Computed values

- NbTaAsP (Imm2), (010) surface, 10.2 Å slab: r²SCAN mean distance to the nearest neighbour 2.523 Å, distance between the film's outermost nuclei 8.813 Å, shortest distance between two atoms 2.465 Å
- AlIn3Sc2N6 (C2/m), (010) surface, 14.4 Å slab: GGA-PBEsol surface energy 1.95 J/m2
- VTi2ZrHfN5 (Imm2): GGA-PBE density of states within about 0.4 eV of the Fermi level 0.482 states/eV per atom, spin polarisation near the Fermi level 14.85 %, largest spin moment on one atom 1.113 μB
- ordered In0.5Ga0.5N (R3m): PBE0@PBE theoretical widest gap near the Fermi level 1.831 eV, theoretical gap between filled and empty levels 1.831 eV [lab value: In0.5Ga0.5N (alloy, wurtzite, P63mc): band gap = 1.75 eV (film, 295 K, optical absorption)]
- VScSr2O6 (I4/m): LAK theoretical band gap 1.77 eV
- sulvanite-type TaCu3S4 (P-43m): r²SCAN volume 20.7 Å³/atom
- SiAl2 (P-3m1), neutral Al antisite on the Si site (Al_Si), 27-atom simulation cell, Al-rich chemical potentials: PET-OMat-S (machine-learned potential) formation energy -0.13 eV
- GeSiO4 (C2221), neutral F interstitial, 24-atom cell, from the pure elements: SevenNet-l3i5 (machine-learned potential) formation energy 0.03 eV
- HfTa3 (Cmmm), (010) surface, 7.1 Å film: DFT-LDA (remark: doubtful: it includes the strain energy of another functional's geometry) surface energy 2.36 J/m2
- NiCsCl3 (P63/mmc): MACE-MPA-0+D3(BJ) (machine-learned potential) volume 26.8 Å³/atom [lab value: volume = 25.93 Å³/atom (100 K, diffraction)]
- PtZrSi (Pnma): MACE-MPA-0 (machine-learned potential) formation energy -1.17 eV/atom
- ZnCd2Te3 (P3m1), (11-20) surface, 6.9 Å slab: DFT-LDA theoretical smallest direct gap 1.462 eV